GdSiS3 [P21/c] / the Hubbard-I limit (on PBEsol, with multiplets scaled to measurement) / valence state of the f-block ion (Hubbard-I limit) 3 / valence-band-to-f charge-transfer energy in the Hubbard-I approximation 5.5 eV
Cs2LaNdSe4 [P2/m] / the Hubbard-I limit (on PBEsol, with multiplets scaled to measurement) / valence state of the f-block ion (Hubbard-I limit) 3 / valence-band-to-f charge-transfer energy in the Hubbard-I approximation 3.2 eV